YIn2GaO6 [R3] by MACE-MPA-0 (machine-learned potential) -> volume 12.7 Å³ per atom
tetragonal TaAs [I41md] by r2SCAN -> volume 17.4 Å³ per atom
α-GeSe by optB88-vdW -> mean electron mass 0.28 electron masses
cubic LiOsSn2O6 [Fm-3m] by MACE-MPA-0 (machine-learned potential) (remark: without LO-TO splitting) -> top optical phonon 732 cm⁻¹
monoclinic ordered Hf0.5Ti0.5O2 [C2/m], (001) biaxial strain, ε = +0.8% by rev-vdW-DF2 -> mean electron mass 0.85 electron masses
zinc-blende BeS by PET-OMat-S (machine-learned potential) -> bulk modulus 93 GPa [experiment: bulk modulus 105 GPa]
trigonal ordered MnS0.5Se0.5 [P3m1] by PBEsol (remark: not the ground state) -> density 3.991 g/cm³, mean distance to the nearest neighbour 2.429 Å, lattice constant a 4.028 Å, lattice constant c 6.543 Å, mean distance from the Mn site to its 4 nearest neighbours 2.464 Å
trigonal ordered Hg0.5Zn0.5S [P3m1] by PBE+D3(BJ) (remark: without LO-TO splitting) -> top optical phonon 328 cm⁻¹
trigonal PbAl2HfO6 [P-3m1] by PBE -> mean electron mass 1.06 electron masses
monoclinic Ru3Co2Al5 [C2/m] by PET-OMat-S (machine-learned potential) -> energy of formation -0.63 eV per atom
orthorhombic Pb2ScNbO6 [Amm2] by PBEsol -> energy of formation -2.37 eV per atom
monoclinic ordered Si0.5Ge0.2Sn0.3 [Cm], (001) biaxial strain, ε = +2% by LDA (remark: doubtful: the k-mesh, or the interpolation on it, may be too coarse) -> density of states within about 0.2 eV of the Fermi level 0.056 states/eV per atom